Calculated properties

At the r2SCAN meta-GGA level, LuMnO3 in P63cm shows a max. atomic spin moment ms of 3.680 Bohr magnetons. When it is measured, the ordered moment is 3.7 μB (hexagonal YMnO3 type, for Mn, neutron diffraction). According to r2SCAN meta-GGA, Li3Fe4ZnO8 in P-1, No. 2 has a max. atomic spin moment ms of 4.060 Bohr magnetons. At the PBE+U level, CsFeTlF6 in Imma, No. 74 shows a max. atomic spin moment ms of 3.780 Bohr magnetons. According to DFT (PBEsol), Ta3VO8 in Immm, No. 71 (pressurized to 20 GPa) (remark: doubtful) has a max. atomic spin moment ms of 1.807 Bohr magnetons. At the DFT (PBE) level, NiCrO4 in Cmcm, No. 63 shows a max. atomic spin moment ms of 1.483 Bohr magnetons. At the r2SCAN meta-GGA level, SrCr2BiO6 in R3, No. 146 shows a max. atomic spin moment ms of 2.650 Bohr magnetons. According to LDA+U, thortveitite-type Cu2P2O7 (in the Mn2P2O7 lattice) has a max. atomic spin moment ms of 0.660 Bohr magnetons. According to LDA+U, InTiF4 in P-43m, No. 215 has a max. atomic spin moment ms of 0.761 Bohr magnetons. At the HSE06 hybrid DFT level, CuZrTeO6 in P4_2nm, No. 102 shows a max. atomic spin moment ms of 0.822 Bohr magnetons. At the PBE+U level, an atomically thin sheet of NiCl2 (in-plane εxx = εyy = +2.4%) shows a max. atomic spin moment ms of 1.711 Bohr magnetons, an E(ε) − E(0) of 7.660 meV atom⁻¹ and a mean normal membrane stress (tension positive) of 1.345 N/m. According to DFT (PBE), FePdSb6 in C2/m has a max. atomic spin moment ms of 0.000 Bohr magnetons. According to PBE+U, AgNiVF6 in P321, No. 150 has a max. atomic spin moment ms of 1.920 Bohr magnetons. According to DFT (PBEsol), NaFeO2 in C2/m, No. 12 (biaxially strained by +1% in the (001) plane) has a max. atomic spin moment ms of 3.644 Bohr magnetons, an E(ε) − E(0) of 1.745 meV atom⁻¹ and a mean in-plane stress (negative in compression) of 2.819 GPa. When unstrained NaFeO2 (β, Pna21) is measured, the ordered moment is 4.2 μB (for Fe, 290 K). At the PBE+U level, FeF3 in Pm-3m (+1.6% biaxial strain in the (001) plane, other dimensions held) shows a max. atomic spin moment ms of 4.480 Bohr magnetons, an E(ε) − E(0) of 4.757 meV atom⁻¹ and a mean in-plane stress (negative in compression) of 3.958 GPa. When unstrained FeF3 (Fd-3m) is measured, the ordered moment is 3.32 μB (for Fe, by neutron scattering). At the DFT (PBE) level, CdNiO2 in R-3m, No. 166 (in the MgNiO2 lattice) shows a max. atomic spin moment ms of 1.531 Bohr magnetons. At the r2SCAN meta-GGA level, CsK2MnF6 in I4/mmm, No. 139 shows a max. atomic spin moment ms of 3.740 Bohr magnetons. According to PBE+U, RbVO2F2 in Pnma, No. 62 has a max. atomic spin moment ms of 0.000 Bohr magnetons. According to DFT (PBE), Hf4NiAs in P4/mcc, No. 124 has a max. atomic spin moment ms of 0.000 Bohr magnetons. At the r2SCAN meta-GGA level, MnZnO3 in R32, No. 155 shows a max. atomic spin moment ms of 2.424 Bohr magnetons. At the r2SCAN meta-GGA level, NaVSi2O6 in C2/c shows a max. atomic spin moment ms of 1.840 Bohr magnetons. At the PBE+U level, V3SbF12 in Im-3m, No. 229 shows a max. atomic spin moment ms of 1.900 Bohr magnetons. According to r2SCAN meta-GGA, Na4NiV2O6 in C2/m, No. 12 has a max. atomic spin moment ms of 1.660 Bohr magnetons. At the DFT (PBE) level, BaCaCr2O6 in P4/mmm, No. 123 (biaxially strained by -3% in the (001) plane) (remark: not the ground state; doubtful) shows a max. atomic spin moment ms of 2.028 Bohr magnetons. At the DFT (PBE) level, AgCrHfS4 in P2/m, No. 10 (+0.8% axial strain in the [100] direction) shows a max. atomic spin moment ms of 3.170 Bohr magnetons. According to HSEsol, Bi2AlFeO6 in R3, No. 146 (+3% axial strain in the [0001] direction) (remark: not the ground state) has a max. atomic spin moment ms of 4.182 Bohr magnetons. At the DFT (PBE) level, G-phase Hf6Ni16Si7 shows a max. atomic spin moment ms of 0.000 Bohr magnetons. At the DFT (PBEsol) level, an atomically thin sheet of TiFeCl6 shows a max. atomic spin moment ms of 3.491 Bohr magnetons. According to PBE+U, Ni2Te2O9 in Fdd2, No. 43 has a max. atomic spin moment ms of 1.650 Bohr magnetons. According to r2SCAN+rVV10, Mo2ReS6 in P3m1, No. 156 (pressurized to 2 GPa) (remark: doubtful) has a max. atomic spin moment ms of 0.756 Bohr magnetons. At the PBE+U level, Gd2Pt3Pd4In16 in Cmmm, No. 65 shows a max. atomic spin moment ms of 6.950 Bohr magnetons. According to PBE+U, BiMn3O6 in P6_3mc, No. 186 has a max. atomic spin moment ms of 3.900 Bohr magnetons. At the PBE+U level, Cu5CoO4 in Aea2, No. 41 shows a max. atomic spin moment ms of 2.630 Bohr magnetons.